In2Al5 (C2/m), +1% biaxial strain in the (100) plane by PET-OMAD-S (machine-learned potential) → volume 19.5 Å^3/atom
Ir6WNb (P-6m2), -1% [0001] uniaxial strain by PBEsol → volume 14.4 Å^3/atom
Ga3Al2PAs4 (R3m), +1% uniaxial strain along [0001] by GFN1-xTB (tight binding) → volume 22.9 Å^3/atom
SnZrSr2O6 (P4/mmm) by PET-OMat-S (machine-learned potential) → volume 14.2 Å^3/atom
thallium metal (P63/mmc) by PET-OMAD-S (machine-learned potential) → volume 28.5 Å^3/atom [observed: volume 28.04 Å³/atom (5 K, diffraction)]
cubic strontium fluoride (Fm-3m) by vdW-DF-C09 → volume 15.8 Å^3/atom [observed: volume 15.54 Å³/atom (diffraction)]
Cs2AgYCl6 (Fm-3m) by WC → volume 29.0 Å^3/atom
GeFe2O4 (Fd-3m), no spin by PBEsol → volume 9.8 Å^3/atom [observed: GeFe2O4 (Fd-3m): volume 10.63 Å³/atom (diffraction)]
ordered In0.5Al0.5P (P-4m2) by GFN1-xTB (tight binding) → volume 23.8 Å^3/atom
WTa (Cmmm) by r2SCAN → volume 16.8 Å^3/atom
zinc blende aluminum arsenide (F-43m) by PBEsol → volume 22.9 Å^3/atom [observed: volume 22.67 Å³/atom (diffraction)]
CoCuLi2O3 (P42/mnm) by PBE+U → volume 10.3 Å^3/atom